Calculated properties

bcc Fe by CHGNet 0.3.0 (machine-learned potential) => shear modulus (Hill average) 25.62 GPa, Young's modulus (Hill average) 71.29 GPa, elastic constant C11 111.3 GPa, elastic constant C12 108.3 GPa, elastic constant C44 78.41 GPa, Poisson's ratio (Hill average) 0.391; vs measured: shear modulus = 81.6 GPa (293 K, soft), Young's modulus = 212 GPa (polycrystal, 293 K, flexural resonance), C11 = 237 GPa (α, bcc, single crystal, 298 K), C12 = 141 GPa (α, single crystal), C44 = 116 GPa (α, 298 K), Poisson's ratio = 0.29 (Armco iron)
ordered HgS0.25Se0.25Te0.5 in Pm, No. 6 by PBE+D3(BJ) => energy of formation -0.11 eV/atom
LaMnAu2 in P4/mmm by PET-OMat-S (machine-learned potential) => energy of formation -0.39 eV/atom
Ta2NbN3 in Pmc2_1, No. 26 by MACE-MPA-0 (machine-learned potential) => energy of formation -1.02 eV/atom
MoP in P-6m2, No. 187 by GGA-PBE (remark: without LO-TO splitting) => top optical phonon 398 cm-1; vs measured: highest zone-centre phonon = 409 cm⁻¹ (single crystal, Raman at room temperature)
ZrN in P6_3/mmc, No. 194, NiAs-type starting geometry by GGA-PBEsol => density of states within about 0.4 eV of the Fermi level 0.368 states/eV per atom
ordered Hf0.75Ti0.25O2 in C222, No. 21 by r²SCAN => calculated smallest direct gap 3.500 eV
Mn2CoPd in P4/mmm, No. 123, [001] axis strained uniaxially by +2% by r2SCAN+rVV10 => density of states within about 0.2 eV of the Fermi level 0.333 states/eV per atom, mean Fermi velocity 5.260 10⁵ m/s, spin polarisation near the Fermi level 38.36 %, largest spin moment on one atom 3.680 μB
Hf3Ge2 in P4/mbm, No. 127 by GGA-PBE => lowest optical phonon at the zone centre (negative if imaginary) 90.75 cm⁻¹
PbBi in C2/m, No. 12, (001) plane strained biaxially by -1.6% by PET-OMAD-S (machine-learned potential) (remark: doubtful: it relaxed to a cell whose proportions differ from the given one's by over 8%) => energy relative to the unstrained cell 2.989 meV/atom, mean in-plane stress, positive in tension -0.912 GPa
Sc2TaBiO8 in I-4, No. 82 by r²SCAN => volume 11.4 Å³/atom
AgPbF6 in P-1, No. 2 by PW91 => calculated band gap 0.00 eV